First-principles data

r²SCAN gives cesium indium pyrophosphate (CsInP2O7) (space group P21/c) a r2SCAN gap without the coupling of 4.84 eV.
r²SCAN predicts that LiLaCe2N4 (space group Cmcm) has a volume of 15 Å³ per atom.
r²SCAN gives TaRhGa (space group P63/mmc) a states at the Fermi level of 0.56 per eV per atom.
r²SCAN gives Li2Dy2ZrS6 (space group C2/m) a formation energy of -2.0 eV per atom.
r²SCAN+rVV10 predicts that ZnGaAlTe4 (space group I-4) has a shear modulus of 22.6 GPa, a Young's modulus of 56.5 GPa, a Poisson ratio of 0.25, a density of 5.27 g/cm³, a hydrostatic bulk modulus of 37.1 GPa and a universal anisotropy index of 0.76.
r²SCAN predicts that AgIn4Sn4 (space group I-42m) has an electrons per atom (filled shells, Ag 4d) of 9.7, a band centre from the Fermi level (filled shells, Ag 4d) of -5.76 eV, an electrons per atom (filled shells, In 5s) of 1.3, a band centre from the Fermi level (filled shells, In 5s) of -5.22 eV, an electrons per atom (filled shells, In 5p) of 1.9 and a band centre from the Fermi level (filled shells, In 5p) of -3.42 eV.
r²SCAN gives SrRhIrSi2 (space group I-4m2) a states at the Fermi level per eV per atom of its element (Sr 4d) of 0.23, a states at the Fermi level per eV per atom of its element (Rh 4d) of 0.19, a states at the Fermi level per eV per atom of its element (Ir 5d) of 0.20 and a states at the Fermi level per eV per atom of its element (Si 3p) of 0.18.
r²SCAN+rVV10 predicts that CuScSn2Se5 (space group Cmc21) has a resistivity times mean free path along worst axis of 90.0 ×10⁻¹⁶ Ω m².
HSE06 predicts that K3AgF4 (space group I4/mmm) has a calculated least direct gap of 4.97 eV and a calculated band gap with spin-orbit coupling of 4.34 eV.
r²SCAN+rVV10 predicts that SrPb2GeTe4 (space group P2/m) has an electron mass (at 2° from [101]) of 0.12 m_e, an electron mass (along b) of 0.22 m_e and an electron mass (at 2° from [10−1]) of 0.25 m_e.
r²SCAN shifted to the HSE06 gap gives Rb2PuAs2O6 (space group C2/m) a refractive index at 589 nm (at 4° from c) of 1.73, a refractive index at 589 nm (along b) of 1.92 and a refractive index at 589 nm (nearly perpendicular to the bc plane) of 1.94.
r²SCAN gives SmAsS (space group Pnma) a volume of 22 Å³ per atom. When it is measured, the volume is 21.47 Å³/atom (diffraction).
r²SCAN gives Ba2YPdO6 (space group Fm-3m) a field gradient Vzz (Ba) of 0.00 ×10²¹ V/m², a field gradient Vzz (Y) of 0.00 ×10²¹ V/m², a field gradient Vzz (Pd) of 0.00 ×10²¹ V/m², a field gradient Vzz (O) of 10.0 ×10²¹ V/m², a field gradient's asymmetry (O) of 0.00 and a quadrupole coupling size (O) of 6.20 MHz.
r²SCAN+rVV10 gives Rb3Dy3US8 (space group R-3m) a mean Bader charge (Rb) of 0.82 e, a mean Bader charge (Dy) of 1.96 e, a mean Bader charge (U) of 2.13 e and a mean Bader charge (S) of -1.31 e.
r²SCAN predicts that Sc6GeTe2Se3 (space group C2/m) has a states at Fermi level with spin-orbit coupling of 0.49 per eV per atom.
r²SCAN predicts that Ba2MgAg3Ga4 (space group P-4m2) has an electrons per atom (filled shells, Ba 5p) of 6.0, a band centre from the Fermi level (filled shells, Ba 5p) of -13.51 eV, an electrons per atom (filled shells, Ag 4d) of 9.8, a band centre from the Fermi level (filled shells, Ag 4d) of -5.02 eV, an electrons per atom (filled shells, Ga 4s) of 1.5 and a band centre from the Fermi level (filled shells, Ga 4s) of -5.91 eV.
r²SCAN+rVV10 shifted to the HSE06 gap predicts that C12H8Cl2FeN4 (space group P21/c) has a calculated onset above band gap of 0.00 eV, an onset of direct absorption at 10 per μm of 2.33 eV, a direct absorption at 589 nm of 0.00 per μm and an efficiency of an ideal solar cell 0.5 μm thick by direct absorption of 16.2 %.
r²SCAN gives Y2PtZn (space group Amm2) a plasma frequency of 3.63 eV, a rms Fermi velocity of 3.88 ×10⁵ m/s, a resistivity times mean free path of 16.2 ×10⁻¹⁶ Ω m², a lowest plasma frequency of 2.97 eV, a highest plasma frequency of 4.30 eV and a resistivity times mean free path along best axis of 11.7 ×10⁻¹⁶ Ω m².
r²SCAN gives BaCoN (space group Pnma) an electron mass (along b) of 0.22 m_e, an electron mass (along a) of 0.53 m_e and an electron mass (along c) of 0.57 m_e.
r²SCAN predicts that Zr3NiAu2Al3 (space group P-62m) has a plasma frequency of 2.28 eV, a rms Fermi velocity of 3.23 ×10⁵ m/s, a resistivity times mean free path of 31.7 ×10⁻¹⁶ Ω m², a lowest plasma frequency of 1.57 eV, a highest plasma frequency of 3.27 eV and a resistivity times mean free path along best axis of 16.2 ×10⁻¹⁶ Ω m².
r²SCAN predicts that La8Ga2Ge (space group C2/m) has a bulk modulus of 39 GPa.
r²SCAN predicts that Cu4ZnAl3 (space group Pmma) has a formation energy of -0.2 eV per atom.
r²SCAN gives Zr2TiAu (space group Ama2) a volume of 20 Å³ per atom.
r²SCAN gives Ca2NiCu (space group P21/m) a unscreened plasma energy of free electrons of 3.77 eV, a least unscreened plasma energy over polarisations of 2.61 eV, a lowest plasmon of 7.34 eV, a plasmonic quality −ε1/ε2 at 633 nm of 0.27, a sunlight absorbed by an opaque piece of 41 % and a daylight through a 10 nm film of 33 %.
r²SCAN gives Ba2Pt6BAs (space group R-3m) a resistivity times mean free path along worst axis of 57.6 ×10⁻¹⁶ Ω m².
r²SCAN gives Bi3In5S12 (space group C2/m) a gap slope with pressure of -7.7 meV/GPa, a calculated gap slope with log volume of 0.34 eV and a hydrostatic bulk modulus of 43.7 GPa.
r²SCAN gives Ca5PuN4 (space group C2/m) a mean electron effective mass of 3.60 electron masses.
r²SCAN predicts that Cu2BS3 (space group Cmc21) has a shear modulus of 36.1 GPa, a Young's modulus of 97.0 GPa, a Poisson ratio of 0.34, a density of 4.26 g/cm³, a hydrostatic bulk modulus of 103 GPa and a universal anisotropy index of 0.37.
r²SCAN gives Y5Al2Se2 (space group Cmce) a mean Bader charge (Y) of 1.43 e, a mean Bader charge (Al) of -1.95 e and a mean Bader charge (Se) of -1.63 e.
r²SCAN gives Ca3Rh2Ge2 (space group Pbcm) a states at the Fermi level per eV per atom of its element (Ca 3d) of 0.16, a states at the Fermi level per eV per atom of its element (Rh 4d) of 0.39, a states at the Fermi level per eV per atom of its element (Ge 4s) of 0.014 and a states at the Fermi level per eV per atom of its element (Ge 4p) of 0.45.
r²SCAN predicts that Sr4Pt3Si (space group Pmm2) has a mean Bader charge (Sr) of 1.35 e, a mean Bader charge (Pt) of -1.65 e and a mean Bader charge (Si) of -0.43 e.
r²SCAN predicts that La3Cu7Zn2 (space group R-3m) has a volume of 17 Å³ per atom.